Simulation summary

Compound	Symmetry	System	measured	Functional	Remark	Result
BeZn5S3Te3	P3m1	-	-	vdW-DF3-opt1	-	volume 22.7 Å³ per atom
Al2PSb	Pmc21	-	-	r2SCAN+D3(BJ)-ATM	without LO-TO splitting	highest zone-center phonon 427 cm⁻¹
BiGa3Te6	R3m	at the lattice parameters of BiSb3Te6	-	LDA	-	density of states within about 0.2 eV of the Fermi level 0.333 states/eV per atom
Li2O	P42/mnm	-	Li2O (Fm-3m): volume 8.18 Å³/atom (diffraction)	rigid-ion Morse (force field)	-	volume 10.0 Å³ per atom